aluminum thiophosphate (space group I222), +1.6% biaxial strain in the (001) plane; r²SCAN+D3(BJ); unit-cell parameter a 5.700 Å; b 5.723 Å; unit-cell parameter c 8.998 Å; calculated density 2.107 g cm⁻³; ⟨dNN⟩ 2.087 Å; shortest S–neighbor distance in the first coordination shell 2.053 Å
TiMo2N3 (space group P-6m2); r2SCAN; average volume per atom 9.9 Å3/atom
CoPd2Ni (space group Pmm2); EAM (force field); modulus of rigidity (Hill average) 50.23 GPa; modulus of elasticity (Hill average) 137.5 GPa; ν (Hill average) 0.368; longitudinal sound velocity vl (polycrystalline) 4.807 km s⁻¹; S-wave velocity of the polycrystalline material 2.194 km s⁻¹; Debye temperature from elastic constants 312.0 K
IrCo3 (space group P-6m2); PBE; magnetic moment per atom 1.33 μB per atom
ZrC (space group F-43m), on the lattice of SnC; LDA; modulus of rigidity (Hill average) 37.25 GPa; modulus of elasticity (Hill average) 103.9 GPa; elastic stiffness constant C11 195.2 GPa; elastic stiffness constant C12 150.1 GPa; elastic stiffness constant C44 52.16 GPa; vs experimental value: unstrained ZrC (Fm-3m): shear modulus = 162 GPa; unstrained ZrC (cubic, Fm-3m): Young's modulus = 410 GPa
GaAl2N3 (space group I-4m2); HSE06@PBE; calculated lowest direct bandgap 4.574 eV; vs experimental value: GaAl2N3 (alloy, P63mc): band gap = 4.87 eV (film, optical transmittance and reflectance)
Pb3HfTi2O9 (space group P4/mmm); PBEsol; E_f -2.43 eV per atom
LiAg (space group P3m1), +3% uniaxial strain along [11-20], other dimensions held; WC; density of states N(E) averaged over approximately EF ± 0.2 eV 0.333 states/eV per atom; mean Fermi speed 9.653 10⁵ m/s; tension-positive uniaxial stress 1.715 GPa
TaPV2O10 (space group P4); PBEsol (remark: doubtful); harmonic average of the effective mass of holes over crystal directions 1.486 m0
Li2SrNb2O7 (space group I4/mmm), -1.5% biaxial strain in the (001) plane; PBEsol; calculated lowest direct bandgap 2.017 eV
BaTiS3 (space group P63/mmc); PBEsol; density of states N(E) averaged over approximately EF ± 0.2 eV 0.255 states/eV per atom
KNiCrF6 (space group Imma); PBE+U; unit-cell parameter a 7.228 Å; b 7.371 Å; unit-cell parameter c 10.40 Å
W2MoCrN4 (space group P-3m1), -3% uniaxial strain along [0001], other dimensions held; PBEsol (remark: doubtful); calculated band gap 0.00 eV
Ga5P2As2Sb (space group R3m); GFN1-xTB (tight binding); bulk modulus 61 GPa
Cs2CuAsF6 (space group P4/mmm); PBEsol; average volume per atom 17.6 Å3/atom
Ta2AuCu (space group Pmmm); MACE-MPA-0 (machine-learned potential); lowest optical-branch frequency at the BZ center (negative for an imaginary mode) 78.09 cm-1
cubic perovskite lead hafnate; GLLB-SC; calculated lowest direct bandgap 4.689 eV; vs experimental value: PbHfO3 (perovskite, Pbam): band gap = 3.4 eV (optical measurement)
Fe7Co5Ni2 (space group P2/m), +2% biaxial strain in the (001) plane; PBEsol; average volume per atom 11.2 Å3/atom
GeSi2N4 (space group Pm), -0.8% uniaxial strain along [100]; PBEsol; calculated lowest direct bandgap 3.793 eV
paramelaconite (Cu4O3), -1.5% biaxial strain in the (001) plane; PBE; density of states N(E) averaged over approximately EF ± 0.4 eV 0.443 states/eV per atom; spin polarisation in the vicinity of the Fermi level 4.47 %; largest on-site spin moment 0.290 Bohr magnetons; ΔE vs. the undeformed cell 2.217 meV/atom; ⟨σ∥⟩ (tension positive) -1.735 GPa; vs experimental value: unstrained Cu4O3 (I41/amd): ordered moment = 0.46 μB (single crystal, for Cu, single-crystal neutron diffraction)
FeB2 (space group Pnma), +2% biaxial strain in the (010) plane, other dimensions held; r2SCAN (remark: without LO-TO splitting); highest phonon wavenumber at q = 0 (without LO–TO splitting) 929 cm-1
PdPt3Si4 (space group Amm2), -1% uniaxial strain along [010]; PBEsol; unit-cell parameter a 3.431 Å; b 6.692 Å; unit-cell parameter c 9.914 Å; calculated density 11.73 g cm⁻³; ⟨dNN⟩ 2.433 Å; shortest Pd–neighbor distance in the first coordination shell 2.441 Å
BiGaO3 (space group P63/mmc); HSE06; calculated lowest direct bandgap 2.978 eV
fluorite-type Al2Cu (space group Fm-3m); PBEsol; calculated density 4.137 g cm⁻³; ⟨dNN⟩ 2.484 Å; unit-cell parameter a 5.736 Å; mean bond length between the Al site and its 6 nearest neighbours 2.612 Å; vs experimental value: Al2Cu (I4/mcm): density = 4.35 g/cm³
Sb4Ga3AlN8 (space group P3m1); r²SCAN+D3(BJ); density of states N(E) averaged over approximately EF ± 0.4 eV 0.232 states/eV per atom
strontium gallium tantalate (space group I4/m); GLLB-SC; calculated band gap 6.78 eV
BaSrHfZrO6 (space group P4/nmm); MACE-MPA-0 (machine-learned potential); E_f -3.44 eV per atom
Fe2CoAu (space group P4/mmm), -4.5% biaxial strain in the (110) plane, other dimensions held; SevenNet-l3i5 (machine-learned potential) (remark: doubtful: it relaxed to a cell whose proportions differ from the given one's by over 8%); ΔE vs. the undeformed cell 76.06 meV/atom; ⟨σ∥⟩ (tension positive) -21.26 GPa
lanthanum gallate (space group Imma); vdW-DF-cx; E_f -2.93 eV per atom
Ba4Zr3SnO12 (space group P4/mmm), +2% biaxial strain in the (001) plane; MACE-MPA-0 (machine-learned potential); ΔE vs. the undeformed cell 10.70 meV/atom; ⟨σ∥⟩ (tension positive) 5.375 GPa
Sr3MnSi5O14 (space group P321); PBE+U; unit-cell parameter a 8.261 Å; unit-cell parameter c 5.085 Å
HfZrSi2N4O2 (space group P1); GW (G0W0@PBEsol); calculated band gap 4.46 eV